## AgAlAsCl7 in P63mc
r2SCAN meta-GGA results
formation energy: -1.16 eV/atom

## Th2Ni17 in R-3m
r2SCAN meta-GGA results
volume: 12.5 Å³/atom
experimental value: Th2Ni17 (P63/mmc): volume 13.00 Å³/atom (diffraction)

## thallium bismuth sulfide in R-3m
HSE06 with spin-orbit coupling results
excess of the least direct gap over the band gap by HSE06 with spin-orbit coupling: 0.00 eV
narrowing of HSE06's band gap by spin-orbit coupling: 0.58 eV

## Mn2Cu in I4/mmm
r2SCAN meta-GGA results
largest atomic moment: 3.72 μB
magnetisation: 0.00 T
size of the spin polarisation at Fermi level: 0.0 %
lead of parallel spins over the best other order: -328 meV per magnetic atom

## RbFeReO5 in C2/m
r2SCAN+U results
magnetic moment: 0.00 μB/atom

## Fe2F5 in C2/c
r2SCAN+U+rVV10 results
largest atomic moment: 4.05 μB
magnetisation: 0.00 T
lead of parallel spins over the best other order: -73 meV per magnetic atom

## LiBi(BO3)2 in R-3
r2SCAN meta-GGA results
computed band gap: 2.16 eV

## BaYFe2O6 in Pc
r2SCAN meta-GGA results
density: 6.08 g/cm³
energy above competing phases: 67 meV/atom
cohesive energy: 5.72 eV/atom